DFT results

formula, space group, case, lab value, functional, result
scheelite lutetium vanadate, -, -, "LuVO4 (I41/amd): volume 12.80 Å³/atom (298 K, diffraction)", MACE-MPA-0 (machine-learned potential), average volume per atom 11.7 Å^3/atom
VSn3S8 (vanadium tin sulfide), P2/m, -, -, PBE+D3(BJ), unit-cell edge length a 6.302 Å; cell length b 3.567 Å; length of lattice vector c 11.25 Å; density ρ 4.358 g cm⁻³; average nearest-neighbor distance ⟨d_NN⟩ 2.490 Å; β (conventional cell) 90.20 degrees
ordered Cd0.5Hg0.5S, P3m1, -3.6% biaxial strain in the (10-10) plane, -, PET-OMAD-S (machine-learned potential), elastic strain energy 14.83 meV/atom; mean in-plane normal stress in the tension-positive convention -2.670 GPa
Zr3GeO8, Pmmm, +1% uniaxial strain along [010], -, HSE06@PBE, calculated direct band gap 3.072 eV